Simulation summary

Ga2NP (space group R3m), -1.5% biaxial strain in the (0001) plane by SevenNet-0 (machine-learned potential) (remark: without LO-TO splitting) => top zone-centre optical mode 486 1/cm
Sr2Mg2Au2Si3Ge (space group C2) by PET-MAD-S 1.6 (machine-learned potential) => wavenumber of the lowest-lying optical phonon at the Brillouin zone centre (negative if imaginary) 59.23 1/cm
Sc2AgGa (space group Fm-3m) by LDA (remark: doubtful: it includes the strain energy of another functional's geometry) => enthalpy of formation -0.5 eV per atom
PtTe2 (space group P-3m1), -2.4% biaxial strain in the (0001) plane, other dimensions held by rev-vdW-DF2 => wavenumber of the lowest-lying optical phonon at the Brillouin zone centre (negative if imaginary) 111.6 1/cm
Sb4O2S2TeSe (space group Cm) by GGA-PBEsol => CBM effective mass 0.24 m₀
coesite (SiO2) (space group C2/c), +2.4% biaxial strain in the (100) plane by r²SCAN => wavenumber of the lowest-lying optical phonon at the Brillouin zone centre (negative if imaginary) 67.50 1/cm, ε∞ (isotropic average) 2.509, direction-averaged n(0) 1.584; vs experimental value: unstrained SiO2 (coesite, C2/c): refractive index = 1.595 (at 589 nm, mean index, natural mineral); unstrained SiO2 (phase not stated): electronic permittivity = 2.3 (square of refractive index)
Cs2MgI2Cl2 (space group I4/mmm), -2.25% uniaxial strain along [100] by PET-MAD-S 1.6 (machine-learned potential) => cell volume per atom 37 Å3/atom
Sr4PbTe5 (space group I4/m) by r²SCAN => crystal density 5.334 g/cc, average nearest-neighbor distance ⟨dNN⟩ 3.324 angstrom, a-axis lattice constant 10.57 angstrom, c 6.667 angstrom, ⟨dNN⟩ (Te site, 6-fold coordination) 3.339 angstrom
anhydrous magnesium sulfate (space group I-4) by GGA-PBEsol (remark: without LO-TO splitting) => top zone-centre optical mode 1111 1/cm; vs experimental value: MgSO4 (Pnma): highest zone-centre phonon = 1256 cm⁻¹ (powder, Raman spectroscopy)
SnGe6C (space group P3m1), +1.5% uniaxial strain parallel to [0001] by GGA-PBEsol => electronic density of states near the Fermi level (within about 0.2 eV) 0.266 states/eV per atom, energy relative to the unstrained structure 2.287 meV/atom, applied uniaxial stress (σ > 0 for tension) 2.182 GPa
boron trisulfide (space group Cmc2_1), +1% uniaxial strain parallel to [100] by GGA-PBEsol => wavenumber of the lowest-lying optical phonon at the Brillouin zone centre (negative if imaginary) 153.5 1/cm, ε∞ (isotropic average) 7.503, direction-averaged n(0) 2.739
Zr2S (space group P63/mmc), +0.75% uniaxial strain along [0001] by r²SCAN (remark: without LO-TO splitting) => top zone-centre optical mode 313 1/cm
AlB2N3 (space group P3m1), (11-20) biaxial strain, ε = +2% by GW (G0W0@r2SCAN) => theoretical direct band gap 5.856 eV
CaHfIrAl (space group F-43m) by GGA-PBEsol => cell volume per atom 18 Å3/atom
BaSiTeO6 (space group P-6c2) by HSE (remark: doubtful: it includes the strain energy of another functional's geometry) => enthalpy of formation -2.2 eV per atom
GaAlNAs (space group P3m1) by GGA-PBEsol => wavenumber of the lowest-lying optical phonon at the Brillouin zone centre (negative if imaginary) 47.43 1/cm
RuTiAl (space group I4mm), +6.75% [110]/[001] shear strain by TM => magnetization M 0.2 μB per atom
Zn6HgSe3Te4 (space group R3m), using the Cd6HgSe3Te4 cell parameters by r²SCAN => average nearest-neighbor distance ⟨dNN⟩ 2.713 angstrom, ⟨dNN⟩ (Zn site, 4-fold coordination) 2.748 angstrom
MnPd2In (space group Fm-3m) by r²SCAN => wavenumber of the lowest-lying optical phonon at the Brillouin zone centre (negative if imaginary) 113.6 1/cm
LiBiF4 (space group I4_1/amd) by HSE => CBM effective mass 1.01 m₀
Ag2AlGaSe2Te2 (space group C2) by r²SCAN (remark: without LO-TO splitting) => top zone-centre optical mode 339 1/cm
Pb3STe2 (space group P-3m1) by HISS => cell volume per atom 31 Å3/atom
8H-carborundum (space group P6_3mc) by r²SCAN => cell volume per atom 10 Å3/atom; vs experimental value: volume = 10.34 Å³/atom (8-layer polytype, diffraction)
CdHg4SSeTe3 (space group Cm) by HISS => theoretical direct band gap 0.334 eV
BaMg3La2 (space group P4/mmm), -1.5% uniaxial strain along [110] by LDA => cell volume per atom 31 Å3/atom
Be2Zn2Te3S (space group Pm) by GGA-PBEsol => polycrystalline longitudinal sound velocity 4.462 km s⁻¹, transverse sound velocity vt of the polycrystalline aggregate 2.530 km s⁻¹, Debye temperature derived from elastic moduli 296.7 K
sulfuryl dichloride (space group Fdd2), under 2 GPa by PET-OMat-S+D3(BJ) (machine-learned potential) => wavenumber of the lowest-lying optical phonon at the Brillouin zone centre (negative if imaginary) 56.64 1/cm
CaYRu2Si2 (space group P4mm) by PET-OMat-S (machine-learned potential) => G_VRH 48.72 GPa, E_VRH 121.8 GPa, elastic constant C11 190.9 GPa, elastic constant C12 61.92 GPa, elastic constant C13 47.23 GPa, elastic constant C33 89.94 GPa
magnesium orthogermanate (space group Fd-3m), (001) biaxial strain, ε = +1% by GGA-PBEsol => cell volume per atom 10 Å3/atom; vs experimental value: unstrained Mg2GeO4 (Fd-3m): volume = 10.01 Å³/atom (diffraction)
SrZn2O3 (space group Immm) by r²SCAN => enthalpy of formation -2.1 eV per atom
Nb2ZrTiS4Se4 (space group C2/m) by rVV10 => wavenumber of the lowest-lying optical phonon at the Brillouin zone centre (negative if imaginary) 70.38 1/cm
CaZrN2 (space group R-3m), under 8 GPa by r²SCAN => theoretical Eg 0.8 eV